compound & symmetry & system & experiment & method & remark & result \\
\hline
orthorhombic TaNbP$_2$ & No. 44 & +1% uniaxial strain along [100] & - & r2SCAN & - & E(ε) − E(0) 1.108 meV per atom; uniaxial stress (tension positive) 2.349 GPa \\
hexagonal InGaS$_2$ & No. 186 & - & - & LDA & - & formation enthalpy -0.7 eV/atom \\
orthorhombic scandium orthoniobate (ScNbO$_4$) & No. 65 & - & ScNbO4 (monoclinic wolframite-type, P2/c): band gap 4.8 eV (powder, UV-vis diffuse reflectance) & PBE & - & computed electronic band gap 2.1 eV \\
monoclinic hafnium(IV) silicate (HfSiO$_4$) & No. 4 & -2% biaxial strain in the (001) plane & - & PBEsol & - & electron effective mass 0.65 m0 \\
orthorhombic FeNi$_2$ & No. 69 & - & FeNi2 (alloy, Fm-3m): saturation moment per atom 1.444 μB (2 K, SQUID) & PBEsol & - & magnetic moment per atom 1.3 Bohr magnetons per atom \\
orthorhombic MgCuSSe & No. 25 & - & - & PET-OMat-S (machine-learned potential) & - & Hill-averaged shear modulus G$_H$ 10.56 GPa; modulus of elasticity (Hill average) 29.93 GPa; ν (Hill average) 0.417; longitudinal sound velocity v$_l$ (polycrystalline) 4.441 km s⁻¹; transverse acoustic velocity v$_T$ in polycrystalline form 1.679 km s⁻¹; Debye temperature (elastic) 202.3 K \\
zinc-blende InP & F-43m & - & shear modulus 34 GPa, Young's modulus 95 GPa (polycrystal), C11 101.1 GPa, C12 56.1 GPa (298 K), C44 46 GPa (cubic ZnS structure), Poisson's ratio 0.36 & GFN1-xTB (tight binding) & - & Hill-averaged shear modulus G$_H$ 25.97 GPa; modulus of elasticity (Hill average) 69.11 GPa; stiffness matrix element C11 91.40 GPa; stiffness matrix element C12 56.35 GPa; stiffness matrix element C44 33.80 GPa; ν (Hill average) 0.331 \\
P-aurous bromide & - & -1.5% uniaxial strain along [100] & - & vdW-DF-cx & without LO-TO splitting & highest Γ-point phonon frequency 241 cm-1 \\